DFT results

Compound; Symmetry; Functional; Volume per atom [Å^3/atom]; experiment
Nb2Pt; P4/nmm, tetragonal; MACE-MPA-0 (machine-learned potential); 17.2; -
Cu2MnGeS4; Fmm2; MACE-MPA-0 (machine-learned potential); 19.3; -
Ga3PtAg12; Im-3m, cubic; DFT-r2SCAN; 16.8; -
SrMgPt2Zn; I-4m2, tetragonal; DFT-r2SCAN; 20.5; -
CsAuSe3; C2/c, monoclinic; DFT-r2SCAN; 33.0; volume 31.67 Å³/atom (diffraction)
TaV2Ni; Ama2, orthorhombic; DFT-r2SCAN; 13.8; -
La4InTe3; I4/mmm, tetragonal; MACE-MPA-0 (machine-learned potential); 34.5; -
Rb2Al2Se3S; P1, triclinic; PET-MAD-S 1.6 (machine-learned potential); 31.1; -
Mo6SnPb; Pm-3, cubic; DFT-PBEsol; 16.5; -
HfNi4; I4/m; SevenNet-l3i5 (machine-learned potential); 12.6; -
Cd4TeS2Se; Cm, monoclinic; DFT-PBEsol; 27.8; -
Pb2SiGeO6; Fm-3m, cubic; MS2; 10.7; -
Sc3VO6; R3, rhombohedral; PET-OMat-S (machine-learned potential); 11.6; -
In2Ga2Al2P3Sb2As; P1; DFT-PBEsol; 25.0; -
PbAgBi; Cmc21, orthorhombic; DFT-PBEsol; 27.1; -
Eu4NiPtCu2Al8; Cm, monoclinic; SevenNet-l3i5 (machine-learned potential); 20.3; -
SrAgAl5Ga; P4mm, tetragonal; HSE12s; 20.5; -
RaGaAs; P3m1, trigonal; DFT-HSE06; 30.5; -
Pt4SeS3; Pm-3m, cubic; DFT-r2SCAN; 16.4; -
Tl2LiAgI2Cl2; Pmm2, orthorhombic; DFT-r2SCAN; 32.0; -
Cu2AgTaSSe3; Cm; DFT-PBEsol; 23.4; -
Cu4ICl3; P-43m, cubic; DFT-r2SCAN; 21.1; -
TaMo3; P4/nmm, tetragonal; DFT-r2SCAN; 16.2; -
Mg2SeI2; R-3m; HSE06+D3; 28.5; -
Cu2GeS3; Cm, monoclinic; PET-OMAD-S (machine-learned potential); 17.9; -
Ti2TaCu6; P6/mmm, hexagonal; DFT-r2SCAN; 13.2; -
FrAgSnCl6; P312, trigonal; PET-MAD-S 1.6+D3(BJ) (machine-learned potential); 34.1; -
MgSc2Co; P4/mmm, tetragonal; DFT-PBEsol; 19.0; -
Mo2TiSe3Te3; Cm, monoclinic; r2SCAN+rVV10; 23.9; -
MnPdNi4; P-1, triclinic; DFT-PBEsol; 11.5; -
Zr2Ni2Ag; P4/mbm, tetragonal; DFT-PBEsol; 16.1; -
BaPdGe; P213, cubic; MACE-MPA-0 (machine-learned potential); 27.1; -